With r2SCAN+rVV10, we obtain for orthorhombic SiSeS in Ima2 a volume per atom of 26.4 Å³ per atom.
With PBEsol, we obtain for orthorhombic La3Pd4Zn4 in Immm a density ρ of 8.42 g/cm^3, an energy relative to the most stable decomposition products of -1 meV atom⁻¹ and an electronic DOS g(EF) of 0.52 per eV per atom.
With HSE06, we obtain for orthorhombic Gd2HfO5 in Cmcm (element: Cu) a mean binding energy of copper atoms in the host's interstices of -1.76 eV, a volume increase of the Cu-filled structure relative to the unfilled host of 1.8 % and a theoretical bandgap of the Cu-filled structure of 3.00 eV.
With HSE06, we obtain for I-copper tungsten sulfide a theoretical Eg^dir of 2.69 eV and a theoretical energy gap including spin-orbit interaction of 2.32 eV. As measured, it has a band gap of 2.1 eV (powder, diffuse reflectance).
With r2SCAN, we obtain for hexagonal Ta2Fe3Ge in P63/mmc a lowest antisite pair formation energy of 0.82 eV.
Calculations on triclinic ordered HgI1.75Br0.25 in P-1 with r2SCAN+rVV10 yield a magnetization M of 0.00 μ_B/atom.
Calculations on monoclinic Hf2MnSi2 in C2/m with r2SCAN yield a compression modulus of 140 GPa.
Calculations on rocksaline MgMoN2 with r2SCAN yield a Raman shift of the strongest line above 50 cm⁻¹ of 575 cm⁻¹, a Raman efficiency of the most intense line above 50 cm⁻¹ of 4410.4 10⁻⁹ per cm and steradian, a differential Raman cross-section per unit volume summed over all non-LO lines above 50 cm⁻¹ of 5103.9 10⁻⁹ per cm and steradian, a fraction of the total integrated Raman intensity in the strongest peak of 86 % and a highest Γ-point phonon frequency without LO–TO splitting of 793 cm⁻¹.
With r2SCAN, we obtain for a tetragonal Sr2Ca2In2N(112) slab in I41/amd a work function Φ of 2.41 eV.
Calculations on Cr2TiO8 in C2/m with r2SCAN+rVV10 yield a volume per atom of 13.0 Å³ per atom.
With r2SCAN, we obtain for an orthorhombic Sr2Ga2O5(100) slab in Pbca an ionization energy of 4.87 eV.
With the study of a defect (r2SCAN+rVV10, against HSE06's band edges), we obtain for Cd at an interstitial site in luzonite-type In0.75Ga0.25As in P-43m a defect formation energy E_f (EF at midgap, most favorable chemical potentials) of 1.39 eV and a ΔEf of the interstitial (EF at mid-gap, μ of the pure element) of 1.39 eV.
Calculations on monoclinic ZrTa3N6 in P21/m with r2SCAN yield a crystal elongation from the Wulff construction of 1.15, a flatness of the Wulff construction of 1.36, a fraction of the Wulff shape covered by the predominant {hkl} family of 33.5 %, a mean surface energy of the equilibrium morphology of 1.48 J/m^2, an E_form (5 nm NP) of -1.242 eV atom⁻¹ and an equilibrium morphology sphericity of 0.87.
Calculations on titanium dioxide-II with r2SCAN yield a density ρ of 4.33 g/cm^3, an energy relative to the most stable decomposition products of 8 meV atom⁻¹ and an E_coh of 6.77 eV atom⁻¹. Experimentally, it has a density of 4.33 g/cm³ (columbite TiO2-II). Experimentally, TiO2 (phase not stated) has a cohesive energy of 435 kcal/mol.
Calculations on monoclinic BaSn3S4 in Pm with r2SCAN yield a formation energy from the elements of -0.96 eV atom⁻¹.
Calculations on orthorhombic BaDy2Te4 in Pnma with r2SCAN yield a compression modulus of 43 GPa.
With r2SCAN, we obtain for the (11-20) surface of Hf5Sn2 in R-3m a r2SCAN-calculated energy of nondissociative adsorption of CH4 of -0.17 eV.
With r2SCAN, we obtain for alpha-silver orthovanadate a shear elastic modulus of 13 GPa and a Young's modulus E of 37 GPa.
With r2SCAN, we obtain for tetragonal Ag2CuPSe4 in I-4 a magnetization M of 0.00 μ_B/atom.
With r2SCAN+rVV10, we obtain for rhombohedral NiSc7Br12 in R-3 a shear elastic modulus of 22 GPa and a Young's modulus E of 54 GPa.
Calculations on a Cu monovacancy in orthorhombic BaCu2Se2 with the study of a defect (r2SCAN, against HSE06's band edges) yield a defect formation energy E_f (EF at midgap, most favorable chemical potentials) of -0.44 eV.
Calculations on an orthorhombic HfWSi(102) slab in Pnma with r2SCAN yield a γ_surf of 2.82 J/m^2.
With QSGW with the vertex, we obtain for trigonal KP3O8 in P-3 a bandgap Eg (QSGW + vertex) of 9.82 eV and an Eg^dir (QSGW + vertex) of 9.97 eV.
Calculations on trigonal YCrTeO6 in P-31c with r2SCAN yield a max. atomic moment of 2.39 Bohr magnetons, a saturation magnetisation μ_0M_s of 0.00 T and a min(E_non-FM) − EFM of -8 meV per magnetic atom.
Calculations on a monoclinic BaSn(AsO4)2(101) slab in C2/m with r2SCAN yield a γ_surf of 0.67 J/m^2.
Calculations on monoclinic Y2Si3O3N4 in P21 with r2SCAN yield a formation energy from the elements of -2.36 eV atom⁻¹.
Calculations on monoclinic Cs2NaVO4 in P21/m with r2SCAN+rVV10 yield a density ρ of 4.44 g/cm^3, an energy relative to the most stable decomposition products of -38 meV atom⁻¹ and an E_coh of 4.80 eV atom⁻¹.
With r2SCAN, we obtain for cubic Ni2CuSn in Fm-3m a volume per atom of 12.9 Å³ per atom. In the lab, Ni2CuSn (Fm-3m) shows a volume of 13.05 Å³/atom (diffraction).
With PBEsol, we obtain for tetragonal TiGa2 in I41/amd a formation energy from the elements of -0.50 eV atom⁻¹.
Calculations on orthorhombic ScGe3 in Cmcm with LDA yield a shear elastic modulus of 64 GPa and a Young's modulus E of 156 GPa.
Calculations on rhombohedral CaHfN2 in R-3m with r2SCAN+rVV10 yield a density ρ of 7.94 g/cm^3, an energy relative to the most stable decomposition products of -187 meV atom⁻¹ and an E_coh of 6.51 eV atom⁻¹.
Calculations on ZnSiSb2 in I-42d with r2SCAN yield a density ρ of 5.10 g/cm^3, an energy relative to the most stable decomposition products of 45 meV atom⁻¹ and an E_coh of 2.84 eV atom⁻¹.